Computed values

Calculations on V_C× (site 1 of 4) in GeSi₄C₄Sn [P3m1, trigonal] (supercell of 30 atoms) with r2SCAN+rVV10 yield an electronic density of states near the Fermi level (within about 0.4 eV) of 0.140 states/eV per atom.

Calculations on cubic SrTiO₃ [Pm3̄m, cubic] with GW (G₀W₀@PBE) yield a calculated bandgap energy of 3.26 eV. When it is measured, the band gap is 3.2 eV (bulk).

Calculations on the (10-10) surface of wurtzite AlP [P63mc] (13.5 Å film) with HSE06@PBE yield a calculated minimum direct band gap of 2.712 eV. As measured, bulk AlP (F-43m) has a smallest direct gap of 3.6 eV (298 K).

With r²SCAN, we obtain for the (100) surface of Be3Ni [I4/mmm] (6.3 Å film) (remark: doubtful: it includes the strain energy of another functional's geometry) a surface formation energy of 2.51 J m-2.

With PBE, we obtain for the (112̄0) face of barium silicide (BaSi₂) [P6/mmm, hexagonal] (4.1 Å thick film) (remark: doubtful: it includes the strain energy of another functional's geometry) a surface formation energy of 0.49 J m-2.

With PBEsol, we obtain for Nᵢ× in BaSn₃ intermetallic [P6₃/mmc, hexagonal] (tin-rich, 24 atoms/cell) a formation energy E_f of 0.93 eV.

Calculations on the (010) face of titanium platinum silicide (TiPtSi₂) [Pmc2₁, orthorhombic] (9.4 Å thick film) with PBE yield a WF of 4.76 eV.

With PBEsol, we obtain for Al2SbBi [Pm] a cell length a of 7.654 Å, a b-axis length of 4.429 Å and a length of lattice vector c of 10.83 Å.

With PBE+D3(BJ), we obtain for Hf₂ZrSe₅Te [Cm, monoclinic] a cell length a of 14.00 Å, a b-axis length of 3.744 Å, a length of lattice vector c of 8.986 Å, a ρ of 7.123 g/cc, a ⟨d_NN⟩ of 2.679 Å and an interaxial angle β in the conventional cell of 106.1 degrees.

With PBEsol, we obtain for the (110) surface of B2 FeCo [Pm-3m] (11.9 Å film) a ⟨d_NN⟩ of 2.390 Å, a slab thickness between the outermost nuclei of 9.957 Å and a shortest interatomic contact of 2.324 Å.

Calculations on C_P in In₃NPAs [P3m1, trigonal] (1 out of 4) with PET-MAD-S 1.6 (machine-learned potential) yield a substitution energy E_sub of 2.64 eV.

With PET-OMAD-S (machine-learned potential), we obtain for the (101̄0) face of magnesium zirconium nitride (MgZrN₂) [R3̄m, rhombohedral] (3.7 Å thick film) a surface formation energy of 2.20 J m-2.

Calculations on Ba2BiPbO6 [C2/m] with SevenNet-l3i5 (machine-learned potential) yield a polycrystalline transverse sound velocity of 2.335 km s⁻¹ and a Debye temperature from elastic constants of 303.5 K.

With PBEsol, we obtain for cubic BaSnO₃ a polycrystalline longitudinal elastic wave velocity v_l of 6.250 km s⁻¹, a polycrystalline transverse sound velocity of 3.673 km s⁻¹ and a Debye temperature from elastic constants of 502.5 K. When it is measured, the longitudinal speed of sound is 6.37 km/s (at 95% of full density, at room temperature, by ultrasonic pulse-echo, on a polycrystal), the transverse speed of sound is 3333 m/s, or 3.333 km/s (cubic perovskite) and the Debye temperature is 497 K (cubic, single crystal, calorimetric, undoped, flux-grown, specific heat).

With r²SCAN, we obtain for MgZn3 [P63/mmc] a cell volume per atom of 15.5 Å3/atom.

With PBE+D3, we obtain for Cd_Ga (next to 1 Ga and 3 Se) in In₂Ga₂SSe₃ [P3m1, trigonal] (1 out of 8) (remark: doubtful: it includes the strain energy of another functional's geometry) a substitution energy E_sub of 0.81 eV.

Calculations on the (111) face of NaTh₃ intermetallic [Pm3̄m, cubic] (5.7 Å thick film) with r²SCAN yield an electronic density of states near the Fermi level (within about 0.2 eV) of 1.535 states/eV per atom.

Calculations on a (100) film of InBi intermetallic (film thickness ~12 Å) with PBEsol yield a calculated bandgap energy of 0.00 eV.

Calculations on V_As× in ordered NbAs₀.₅P₀.₅ [Imm2, orthorhombic] (in-plane biaxial strain of +2%, (001)-oriented ({001} in the tetragonal setting), supercell size 36 atoms) with PBE yield an electronic density of states near the Fermi level (within about 0.4 eV) of 0.432 states/eV per atom.

With PBE, we obtain for ordered W₀.₅Mo₀.₅N [Pmm2, orthorhombic] an electronic density of states near the Fermi level (within about 0.4 eV) of 0.540 states/eV per atom.

Calculations on a WGeSi(100) slab [I4mm, tetragonal] (8.2 Å thick film) with optB86b-vdW yield a WF of 5.01 eV.

With PBE, we obtain for Fe₅Rh₂Pd₃ intermetallic [P4/mmm, tetragonal] a ρ of 9.770 g/cc, a ⟨d_NN⟩ of 2.654 Å, a cell length a of 2.719 Å, a length of lattice vector c of 18.49 Å and a Rh–neighbour distance averaged over the 12 closest atoms of 2.661 Å.

With PBE+D3(BJ), we obtain for a sheet of Hf₂Zr₂S₅Se₃ [Cm, monoclinic] (number of layers: 1) a ⟨d_NN⟩ of 2.576 Å, an out-of-plane distance between the outermost atoms of 3.309 Å, a cell length a of 3.676 Å and a b-axis length of 12.69 Å.

Calculations on a B₃N₂As(100) slab [Imm2, orthorhombic] (4.3 Å thick film) with PBE yield a ⟨d_NN⟩ of 1.612 Å, a slab thickness between the outermost nuclei of 3.742 Å and a shortest interatomic contact of 1.475 Å.